Q: What does PBE+D3(BJ) give for In3Ga4AlSe8 in P3m1 (-1% uniaxial strain along [1-100])?
A: The volume per atom is 26 Å3/atom.

Task: estimate the r2SCAN result for Ga3In5P3Sb5 in Pm, #6 (+2.4% biaxial strain in the (100) plane, other dimensions held).
Answer: strain energy per atom 11.91 meV per atom and ⟨σ∥⟩ (tension positive) 2.658 GPa

Task: estimate the PBE result for ZnPbCl6 in R-3 (remark: without LO-TO splitting).
Answer: highest-frequency Γ mode without LO–TO splitting 246 1/cm

Task: estimate the r2SCAN result for ZrHfGe2O8 in P2, #3 (+1% biaxial strain in the (100) plane, other dimensions held).
Answer: strain energy per atom 2.774 meV per atom and ⟨σ∥⟩ (tension positive) 4.017 GPa

Q: What does MACE-MPA-0 (machine-learned potential) give for SnCu3 in Pmmn, #59?
A: The volume per atom is 14 Å3/atom.
Experiment gives it a volume of 14.05 Å³/atom (diffraction).

Task: estimate the PBE result for Ta3Ba2NaO10 in P4/mmm, #123.
Answer: lowest zone-centre optic mode frequency (negative when imaginary) -110.8 1/cm

Q: What does WC give for PtPdSi2 in P21/m (-1.5% uniaxial strain along [100])?
A: The calculated Eg is 0.0 eV.

Q: What does WC give for B2 MgSc in Pm-3m?
A: The bulk modulus is 51 GPa.